Calculated properties

r2SCAN+U gives the (100) TiV2O4 surface [Fd-3m, cubic] (remark: with the H2O split) an energy change upon H2O adsorption on a metal or metalloid ion of -1.60 eV and an E_ads(CO) − E_ads(H2O) on a metal or metalloid ion of 0.29 eV.
r2SCAN predicts that Nb3GaSi [Pmc21, orthorhombic] has an average volume per atom of 16 Å³ per atom.
r2SCAN+rVV10 predicts that ordered Mg0.2Zn0.8Se [P3m1, trigonal] has a heat of formation of -0.9 eV/atom.
r2SCAN+rVV10 predicts that La5Si3 [P63/mcm, hexagonal] has an average volume per atom of 30 Å³ per atom. When La5Si3 (I4/mcm) is measured, the volume is 28.05 Å³/atom (diffraction).